According to DFT (r2SCAN), Li2NiVO4 in #8 has a formation energy of -2.14 eV atom⁻¹. At the DFT (r2SCAN) level, YSc2Ge in #82 shows a magnetization M of 0.69 μB/atom. At the DFT (r2SCAN) level, SrCaPb in #62 shows a volume per atom of 35.7 A^3/atom. Measurements on SrCaPb (Pnma) find a volume of 35.84 Å³/atom (diffraction). According to DFT (r2SCAN), Li2GeCl6 in #148 has a magnetization M of 0.00 μB/atom. According to r²SCAN+rVV10, Cs2Na2TiTe4 in #21 has a magnetization M of 0.00 μB/atom. According to PBEsol+DMFT at 600 K, paramagnetic, CoO2 in Pnnm (double counting: following, kelvin: 600) has a calculated paramagnetic-phase band gap from dynamical mean-field theory of 0.0 eV, a DMFT quasiparticle mass enhancement m*/mb of 1.9, a linear specific-heat coefficient γ (DMFT, per f.u.) of 18.9 mJ/(mol K²), a largest long-lived local moment along one axis in paramagnetic DMFT of 0.6 μB and a highest DMFT-calculated instantaneous local moment along the quantization axis of 1.53 μB. At the DFT (r2SCAN) level, potassium yttrium sulfate (KY(SO4)2) in #164 shows a formation energy of -2.24 eV atom⁻¹. According to DFT (r2SCAN), Co2Pt in Cmcm has a mass density of 13.87 g/cm^3, a cohesive energy (E_coh) of 5.12 eV atom⁻¹ and a N(EF) of 0.702 per eV per atom.